Calculated properties

According to DFT-r2SCAN, Sn9Ga [I-4, #82] has a volume of 34 Å³ per atom.

At the r2SCAN+rVV10 level, CuCo2P2N5 [Cmc21] shows a volume of 10 Å³ per atom.

At the r2SCAN+rVV10 level, Mg2SiSe4 [I-4, #82] shows a volume of 25 Å³ per atom.

According to r2SCAN+U, V3AlKO8 [Cm, #8] has a volume of 11 Å³ per atom.

According to DFT-r2SCAN, Ti2SrO5 [Cmcm, #63] has a volume of 12 Å³ per atom. When Ti2SrO5 (Cmm2) is measured, the volume is 24.65 Å³/atom (diffraction).

According to r2SCAN+rVV10, Mg5Te4Se [P3m1, #156] has a volume of 32 Å³ per atom.

According to DFT-r2SCAN, Ag4Mg2Sr [I4/mmm, #139] has a volume of 21 Å³ per atom.

At the HSEsol level, HfCuCsSe3 [Cmcm, #63] shows a volume of 26 Å³ per atom.

At the r2SCAN+rVV10 level, SbTeSe [C2/m, #12] shows a volume of 30 Å³ per atom.

According to DFT-r2SCAN, ScLiS2 [R-3m, #166] has a volume of 18 Å³ per atom.

According to r2SCAN+rVV10, K3C4S [P3m1, #156] has a volume of 24 Å³ per atom.

According to DFT-r2SCAN, IrTa [Pmma, #51] has a volume of 16 Å³ per atom. As measured, it has a volume of 15.47 Å³/atom (diffraction).

According to r2SCAN0, HoGeF7 [P21/c, #14] has a volume of 13 Å³ per atom.

According to DFT-HSE06, Sn2As3P [Pbam] has a volume of 27 Å³ per atom.

At the DFT-HSE06 level, AlGeO3 [P21/c, #14] shows a volume of 10 Å³ per atom.

At the r2SCAN+rVV10 level, Cu2SrSiTe4 [I-42m, #121] shows a volume of 28 Å³ per atom.